First-principles data

Calculations on Ni6Ga4MgAl (I4/mmm) with MACE-MPA-0 (machine-learned potential) yield a bulk modulus of 143 GPa.

With PET-OMat-S (machine-learned potential), we obtain for W5MoN6 (P3m1) a bulk modulus of 291 GPa.

With DFT (PBEsol), we obtain for BaMgYWO6 (Cm) a bulk modulus of 146 GPa.

With MACE-MPA-0+D3(BJ) (machine-learned potential), we obtain for Ba2Ag2Bi2SeS5 (Pm) a bulk modulus of 46 GPa.

With SevenNet-0 (machine-learned potential), we obtain for CaNiCu4 (P-6m2) a bulk modulus of 102 GPa.

With DFT (PBEsol), we obtain for Ag2CdSiSe4 (I-42m) a bulk modulus of 58 GPa.

Calculations on BaCaAu2Bi2 (P-3m1) with PET-MAD-S 1.6 (machine-learned potential) yield a bulk modulus of 47 GPa.

With SevenNet-l3i5 (machine-learned potential), we obtain for Cu2MgSiSeTe3 (Cm) a bulk modulus of 50 GPa.

Calculations on Cs2SnCl4Br2 (I4/mmm) with DFT (PBEsol) yield a bulk modulus of 11 GPa.

Calculations on TiWP (Pmmn) with DFT (PBEsol) yield a bulk modulus of 215 GPa.

With PET-OMat-S (machine-learned potential), we obtain for Ti2Zn2Sn (Cmmm) a bulk modulus of 102 GPa.

With PET-OMat-S (machine-learned potential), we obtain for Sc4AlGa3 (Cm) a bulk modulus of 64 GPa.

Calculations on BaPd2 (P6/mmm) with hybrid DFT (HSE06) yield a bulk modulus of 53 GPa.

Calculations on K3LaTb2S6 (C2/m) with DFT (PBEsol) yield a bulk modulus of 43 GPa.

Calculations on BaLaRh2Ge2 (P4mm) with hybrid DFT (HSE06) (remark: doubtful: it relaxed to a cell whose proportions differ from the given one's by over 8%) yield a bulk modulus of 32 GPa.

With MACE-MPA-0 (machine-learned potential), we obtain for VFe2 (I4/mmm) a bulk modulus of 170 GPa.

With DFT (r2SCAN), we obtain for RuB (P63/mmc) a bulk modulus of 320 GPa. Experiment gives RuB (P-6m2) a bulk modulus of 261 GPa (powder).

With PET-OMAD-S (machine-learned potential), we obtain for TaPdSi (Pnma) a bulk modulus of 203 GPa.

With PET-OMAD-S (machine-learned potential), we obtain for BaCuAs (P-6m2) a bulk modulus of 55 GPa.

Calculations on Co2Si3Ge (Pn-3m) with DFT (PBEsol) yield a bulk modulus of 183 GPa.

With hybrid DFT (HSE06), we obtain for AgBiW2O8 (P-1) a bulk modulus of 90 GPa.

With PET-OMat-S (machine-learned potential), we obtain for In7P5As2 (R3m) a bulk modulus of 55 GPa.

With SevenNet-0 (machine-learned potential), we obtain for Tl2PbICl3 (Cm) a bulk modulus of 11 GPa.

Calculations on HfHgCu4 (F-43m) with DFT (PBEsol) yield a bulk modulus of 160 GPa.

With PET-OMAD-S (machine-learned potential), we obtain for LiRhS2 (P-3m1) a bulk modulus of 73 GPa.

Calculations on Mg2SnGeO6 (R3) with DFT (PBEsol) yield a bulk modulus of 160 GPa.

Calculations on HfRuIrSi2 (I-4m2) with DFT (r2SCAN) yield a bulk modulus of 221 GPa.

With DFT (PBEsol), we obtain for TiIr2 (Cmmm) a bulk modulus of 293 GPa.

Calculations on ZrAuRh (I4mm) with SevenNet-0 (machine-learned potential) yield a bulk modulus of 155 GPa.

Calculations on Ca2AuZn2 (Immm) with hybrid DFT (HSE06) yield a bulk modulus of 46 GPa.

Calculations on Ti4Ru (R-3m) with PET-OMat-S (machine-learned potential) yield a bulk modulus of 132 GPa.

Calculations on Ti2MoIr (Fm-3m) with DFT (r2SCAN) yield a bulk modulus of 222 GPa.